Calculated properties

Formula	Space group	Functional	Result	experimental value
H₃ScZr	#129	DFT-r2SCAN	net moment 0.04 μB per atom	-
Be₃F₁₀K₂Li₂	#43	r2SCAN+rVV10	volume 12.4 Å³ per atom	-
IrPb₂Zr₆	#189	DFT-PBEsol	logarithmic mean energy of the phonons that couple 9.6 meV; London penetration depth without defects 71 nm; coherence length without defects 71 nm; spread of the superconducting gap over the Fermi surface 47 %; product of λ and the phonons' mean square energy 132 meV²	-
BiO₆Ti₂Tl	#160	DFT-HSE06	electronic permittivity 5.79; lowest optical vibration at Γ 28 cm⁻¹; highest vibration at Γ, with the longitudinal shift 847 cm⁻¹	-
ZrRh	Pnma	r2SCAN, from the Fermi surface	mean plasma frequency 3.09 eV	-
HfO₂₅Ta₁₀	#115	DFT-r2SCAN	volume 13.7 Å³ per atom	-
BSe₃Zr₄	#164	DFT-r2SCAN	density 6.72 g/cm³; cohesive energy 5.84 eV/atom; states at Fermi level 0.55 per eV per atom	-
cubic BaPbO3	Pm-3m	DFT-r2SCAN	net moment 0.00 μB per atom	-
N₂NbYb	#166	DFT-r2SCAN	density 10.30 g/cm³; energy above competing phases 8 meV/atom; cohesive energy 6.07 eV/atom; states at Fermi level 0.53 per eV per atom	-
Li4CuAs2	R3m	PBEsol with the coupling to phonons	Sommerfeld coefficient γ 6.07 mJ/(mol K²)	-
AsKZn	#194	r2SCAN, of the electrons alone, at long wavelengths	birefringence 1.158	-
LiNdTi2O6	Pmc21	DFT-r2SCAN	volume 11.2 Å³ per atom	-
B₃MoSc	#63	DFT-PBEsol	calculated band gap 0.00 eV	-
AcGaO₃	#63	a calculation of effective masses (r2SCAN on HSE06's structure, without spin-orbit coupling)	mean hole mass 2.09 mₑ; density-of-states mass of the electrons 0.47 mₑ; electron mass in the lightest direction 0.37 mₑ; electron mass in the heaviest direction 0.65 mₑ; electrons' distance to the next band at their edge 2.24 eV; density-of-states mass of the holes 11.20 mₑ	-
CsICl2	R-3m	DFT-HSE06	calculated least direct gap 3.58 eV; calculated band gap with spin-orbit coupling 3.17 eV	-
BiIS	#123	r2SCAN+D4	calculated band gap 0.28 eV	BiIS (Pnma): band gap = 1.5 eV (powder, room-temperature diffuse reflectance)